Simulation summary

Formula & Space group & Theory & a-axis length [Å] & Cell length c [Å] & expt. \\
\hline
tetragonal CsO2 & I4/mmm & DFT (LDA) & 4.203 & 6.989 & a = 4.469, c = 7.324 Å (295 K, synchrotron X-ray powder diffraction) \\